{"formula": "Hf1 S2 Te2 Zr1", "case": "two-dimensional (2D) nanosheet, +0.5% in-plane uniaxial strain perpendicular to the shortest lattice vector", "xc": "HSEsol", "calculated E_g [eV]": 0.0}
{"formula": "Ga4 Ru2 Ta1 Ti1", "sg": "P4mm", "case": "constrained to the TiTaRu₂Al₄ lattice", "xc": "r2SCAN", "average nearest-neighbor distance ⟨d_NN⟩ [Å]": 2.678, "mean radius of the first coordination shell around the gallium site [Å]": 2.874}
{"formula": "In3 Ru1", "sg": "P4₂/mnm", "case": "+1.5% (110) biaxial strain", "xc": "HSE06", "cell volume per atom [Å3/atom]": 23}
{"formula": "LiNbO3-type TiMnO₃", "case": "under 5 GPa pressure", "xc": "PBEsol", "largest local spin magnetic moment μ_spin [μ_B]": 4.008, "measured": "TiMnO3 (R3c) at ambient pressure: ordered moment = 3.9 μB (for Mn, 2 K, neutron diffraction)"}
{"formula": "Au5 In2", "sg": "Cccm", "xc": "r²SCAN-L", "remark": "doubtful: it includes the strain energy of another functional's geometry", "formation energy per atom [eV atom⁻¹]": -0.1}
{"formula": "post-perovskite MgGeO₃", "sg": "Cmcm", "case": "+1% (100) biaxial strain", "xc": "PBEsol", "calculated direct band gap [eV]": 2.606, "measured": "unstrained MgGeO3 (Pbca): optical gap = 5.68 eV (polycrystal, 295 K, diffuse reflectance)"}
{"formula": "thortveitite-type Sc₂Ge₂O₇", "sg": "C2/m", "xc": "r2SCAN", "formation energy per atom [eV atom⁻¹]": -2.8}
{"formula": "Au1 O1 S1 Y1", "sg": "Cmme", "xc": "evGW0@PBEsol", "calculated E_g [eV]": 0.8}
{"formula": "AgCu2Ga5", "sg": "Cm", "xc": "rev-vdW-DF2", "density of states within about 0.2 eV of the Fermi energy [states/eV per atom]": 0.296}
{"formula": "Ba1 La1 N1 Se1", "sg": "Pca2₁", "xc": "PBEsol", "m_e* [m0]": 0.44}
{"formula": "Cs2 Hg1 S2", "sg": "C2/m", "xc": "AM05", "remark": "doubtful: it includes the strain energy of another functional's geometry", "formation energy per atom [eV atom⁻¹]": -0.9}
{"formula": "rutile CuF₂", "sg": "P4₂/mnm", "xc": "MS-B86bl", "calculated E_g [eV]": 0.0}
{"formula": "Pt1 S6 Sn1 Ti1", "sg": "P3̄1c", "xc": "optB88-vdW", "directionally averaged hole effective mass (harmonic mean) [m0]": 1.015}
{"formula": "Ba1 O3 Pd1", "sg": "P6₃/mmc", "xc": "r2SCAN", "m_e* [m0]": 1.06}
{"formula": "In3Ga5As8", "sg": "R3m", "case": "R3m order with 12% unlike pairs", "xc": "PBEsol", "formation energy per atom [eV atom⁻¹]": -0.2}
{"formula": "Ti2Se3Te", "sg": "R3m", "xc": "rVV10", "cell volume per atom [Å3/atom]": 24}
{"formula": "In1 P1 S1 Te2", "sg": "Imm2", "xc": "MACE-MPA-0 (machine-learned potential)", "cell volume per atom [Å3/atom]": 28}
{"formula": "1T-NbSe₂", "case": "ε_[112̄0] = -2.4%, uniaxial", "xc": "optB88-vdW", "cell volume per atom [Å3/atom]": 22, "measured": "unstrained NbSe2 (P-6m2): volume = 21.56 Å³/atom (diffraction)"}
{"formula": "Ga2 N1 Sc6", "sg": "Fm3̄m", "xc": "MACE-MPA-0 (machine-learned potential)", "compression modulus [GPa]": 78}
{"formula": "La2Ni4P3", "sg": "I-4m2", "xc": "r2SCAN", "compression modulus [GPa]": 134}
{"formula": "F1 N1 Si1 Sn1 Zn6", "sg": "F4̄3m", "xc": "vdW-DF3-opt1", "remark": "doubtful", "density of states within about 0.2 eV of the Fermi energy [states/eV per atom]": 0.320}
{"formula": "Al4 C1 O4", "sg": "Cmc2₁", "xc": "r2SCAN", "remark": "doubtful", "directionally averaged hole effective mass (harmonic mean) [m0]": 5.221}
{"formula": "Co1 Ga3 Ge2 Sc3", "sg": "P6̄2m", "xc": "PET-OMat-S (machine-learned potential)", "polycrystalline shear modulus in the Voigt-Reuss-Hill approximation [GPa]": 59.24, "Young's modulus (Voigt–Reuss–Hill average) [GPa]": 146.9, "elastic stiffness c11 [GPa]": 156.9, "elastic stiffness c12 [GPa]": 56.07, "elastic stiffness c13 [GPa]": 62.95, "elastic stiffness c33 [GPa]": 169.1}
{"formula": "ordered TaTe₁.₇₅S₀.₂₅", "sg": "Pm", "case": "+1.5% (001) biaxial strain", "xc": "r²SCAN+D3(BJ)", "lattice parameter a [Å]": 6.394, "cell length b [Å]": 3.693, "c [Å]": 13.62, "ρ [g/cc]": 8.627, "average nearest-neighbor distance ⟨d_NN⟩ [Å]": 2.707, "d_min(Ta–first shell) [Å]": 2.448}